Simulation summary

Formula & Symmetry & System & Theory & Calculated band gap [eV] & experiment \\
\hline
rhombohedral barium orthovanadate (Ba3V2O8) & R-3m, no. 166 & uniaxial [1-100] strain of +1.5% & hybrid DFT (HSE06) & 5.36 & unstrained Ba3V2O8 (R-3m): band gap = 3.8 eV (powder, diffuse reflectance) \\